First-principles data

ordered MoSe0.5Te1.5 (P3m1) | DFT (LDA) | volume: 23 Å³ per atom
iron nickel boride (FeNiB8) (C2/m) | DFT-PBEsol | volume: 7 Å³ per atom
rhombohedral BFO (R3c), +3.6% (0001) biaxial strain | DFT-PBEsol | volume: 13 Å³ per atom [observed: unstrained BiFeO3 (R3c): volume 12.36 Å³/atom (296 K, diffraction)]
zinc-blende MgSe (F-43m) | PET-OMat-S (machine-learned potential) | volume: 27 Å³ per atom
beta-NaFeO2-type zinc germanium dinitride, -2% (001) biaxial strain | PBE+D3 | volume: 11 Å³ per atom [observed: unstrained ZnGeN2 (Pna21): volume 11.40 Å³/atom (diffraction)]
ordered In0.25Al0.75P (Pm), 1.5 GPa | PET-MAD-S 1.6 (machine-learned potential) | volume: 21 Å³ per atom
Au4Cl3N3 (C2) | DFT-PBEsol | volume: 19 Å³ per atom
lithium silver fluoride (LiAgF2) (R-3m) | DFT-r2SCAN | volume: 12 Å³ per atom
SbFeO3 (R3c) | DFT-PBEsol | volume: 12 Å³ per atom
CrGeO4 (Cmmm) | SevenNet-l3i5 (machine-learned potential) | volume: 10 Å³ per atom
gallium(III) arsenide, +1.5% (001) biaxial strain | DFT-PBE | volume: 24 Å³ per atom [observed: unstrained GaAs (F-43m): volume 22.59 Å³/atom (diffraction)]
silver gold oxide (AgAuO) (P4/mmm) | revPBE | volume: 17 Å³ per atom
MoSeS (P-3m1), -1% uniaxial strain along [11-20] | GFN1-xTB (tight binding) (remark: doubtful: it relaxed to a cell whose proportions differ from the given one's by over 8%) | volume: 19 Å³ per atom
SrAl2ZrO6 (I-42m) | DFT-PBEsol | volume: 10 Å³ per atom
Ga2In2P3Sb (Pm) | SevenNet-0 (machine-learned potential) | volume: 25 Å³ per atom
hcp copper | PET-OMAD-S (machine-learned potential) | volume: 11 Å³ per atom [observed: Cu (Fm-3m): volume 11.81 Å³/atom (diffraction)]
1T-titanium(IV) telluride, +2.4% uniaxial strain parallel to [1-100] | DFT (LDA) | volume: 26 Å³ per atom [observed: unstrained TiTe2 (P-3m1): volume 26.76 Å³/atom (diffraction)]
LaNbO8TaY (P2), +1.5% (001) biaxial strain | CHGNet 0.3.0+D3(BJ) (machine-learned potential) | volume: 13 Å³ per atom
aluminum gallium nitride (AlGa5N6) (P31m) | DFT-PBE | volume: 12 Å³ per atom
wurtzite cadmium(II) oxide | PBE+D3(BJ) | volume: 16 Å³ per atom [observed: CdO (Fm-3m): volume 12.95 Å³/atom (diffraction)]
niobium vanadium phosphide (NbVP2) (Imm2) | DFT-PBE | volume: 15 Å³ per atom
titanium niobium molybdenum nitride (TiNb2MoN4) (P3m1) | PET-MAD-S 1.6 (machine-learned potential) | volume: 10 Å³ per atom
natrotantite (Na2O11Ta4) | DFT-r2SCAN | volume: 12 Å³ per atom [observed: volume 11.92 Å³/atom (293 K, diffraction)]
Ca3Ag3As2P (P-6) | DFT-PBEsol | volume: 20 Å³ per atom
cesium yttrium silver fluoride (Cs2YAgF6) (Fm-3m), +4.5% (110) biaxial strain | DFT-r2SCAN | volume: 20 Å³ per atom
intermetallic Pd3Ag3Sn2 (Pmm2) | MACE-MPA-0 (machine-learned potential) | volume: 18 Å³ per atom
wurtzite Si0.5Ge0.5 | MACE-MPA-0 (machine-learned potential) | volume: 22 Å³ per atom
barium zirconium titanium oxide (Ba2ZrTiO6) (P4/mmm), -2% uniaxial strain parallel to [001] | rigid-ion Morse (force field) | volume: 14 Å³ per atom
intermetallic RuPt (P-6m2), 6 GPa | rev-vdW-DF2 | volume: 14 Å³ per atom
ruthenium cobalt silicide (RuCoSi4) (P4/mmm) | DFT-PBEsol | volume: 14 Å³ per atom
ordered Mo0.875W0.125 (Im-3m) | DFT-PBEsol | volume: 15 Å³ per atom
ordered PtGe0.5Si0.5 (P21/m), +0.5% (001) biaxial strain | DFT-PBEsol | volume: 16 Å³ per atom